Crystal  Space group  experiment  Functional  Volume per atom [Å^3/atom]
NbN  Fm-3m  volume 10.47 Å³/atom (diffraction)  r2SCAN+rVV10  10.7